Comparing methods with experiment: band gap

CaTaO2N (Pnma). Calculations give 0.82 eV with PBE, 1.85 eV with HSE06 and 1.10 eV with r²SCAN. In the lab it is 2.47 eV (orthorhombic perovskite, powder, UV-vis diffuse reflectance) and 2.4 eV (optical gap, perovskite, powder, from absorption onset wavelength, diffuse reflectance).

Co3Sn2S2 (R-3m). Calculations give 0.00 eV with LDA, 0.00 eV with PBE and 0.00 eV with PBEsol. Measurements give 0 eV (a metal, no gap).

Cs2ZnSn3Se8 (P212121). Calculations give 1.65 eV with r²SCAN, 1.00 eV with PBEsol and 0.86 eV with LDA. Experiment gives 2.12 eV (orthorhombic).

Pb2TiO(SeO3)2ClF (P21). Calculations give 2.74 eV with r2SCAN+rVV10, 2.79 eV with r²SCAN and 3.69 eV with HSE06. In the lab it is 3.34 eV (monoclinic).

AgBiOSe (P4/nmm). Calculations give 1.13 eV with HSE06, 1.13 eV with mBJ and 0.33 eV with PBEsol. Measurements give 0.96 eV (powder, optical characterization).

weberite-type La3TaO7. Calculations give 3.47 eV with WC, 5.37 eV with HSE06@PBE and 5.58 eV with RS-DDH. Experiment gives 4.6 eV (orthorhombic weberite).

Ba2MgMoO6 (Fm-3m). Calculations give 2.14 eV with PBE, 2.48 eV with r²SCAN and 3.80 eV with GW (G0W0@r2SCAN). In the lab it is 2.7 eV (powder, diffuse reflectance).

stage-1 KC8. Calculations give 0.00 eV with rVV10, 0.00 eV with r²SCAN and 0.00 eV with PBE. In the lab it is 0 eV (a metal, no gap).